compound; symmetry; system; theory; remark; result; experiment
rhombohedral C60 polymer (C); R-3m; B on C's site; the study of a defect (r2SCAN+rVV10, along one configuration coordinate); -; width of the acceptor-related luminescence band at room temperature 0.16 eV; -
LiBaSb; P63/mmc; -; r2SCAN; -; average volume per atom 32.2 Å^3/atom; volume = 31.22 Å³/atom (293 K, diffraction)
ScIn3S6; I41/amd; -; r2SCAN+rVV10; -; "mass density 4.13 g/cm^3; energy above the lowest-energy combination of other phases 26 meV atom⁻¹; atomization energy per atom 4.17 eV atom⁻¹"; -
(001) NaTlBi surface; C2/m; -; RPBE; relaxed again to a volume 12% larger than its try's; adsorption energy of atomic hydrogen at the GGA-RPBE level 0.72 eV; -
Li2CuCoO4; P2/m; -; r2SCAN; -; B_0 148 GPa; -
Sr6ZrO8; Fm-3m; -; r2SCAN0; -; average volume per atom 17.2 Å^3/atom; -
Hf2Ta2Al3; P6/mmm; -; RPBE; +1.02 eV and +0.88 eV on other faces; RPBE adsorption energy of H relative to that of OH 0.70 eV; -
L12 MnNi3; Pm-3m; -; r2SCAN; -; "largest atom-resolved magnetic moment 3.54 Bohr magnetons; saturation magnetic polarisation J_s 1.45 T; absolute DOS spin polarization at E_F 30 %; lowest energy among non-FM spin configurations, referenced to FM 92 meV per magnetic atom"; ordered moment = 3.18 μB (for Mn, ordered alloy, average Mn moment), saturation magnetisation = 1.09 T (0 K, atomically ordered, absolute saturation)
Pd2Sb; I4/mmm; -; r2SCAN; -; "mass density 10.69 g/cm^3; energy above the lowest-energy combination of other phases 74 meV atom⁻¹; atomization energy per atom 3.95 eV atom⁻¹; density of states at the Fermi level 0.37 per eV per atom"; Pd2Sb (naldrettite, Cmc21): density = 10.694 g/cm³ (calculated from X-ray cell)
Sc3C; R-3m; (0001) surface; r2SCAN+rVV10; -; surface energy γ 1.05 J/m²; -
Y5Ga2Bi2; Cmce; -; r2SCAN; -; B_0 63 GPa; -
KAgZrS3; P21/m; neutral S vacancy defect; r2SCAN+rVV10; -; total magnetic moment change ΔM upon vacancy formation 0.00 Bohr magnetons; -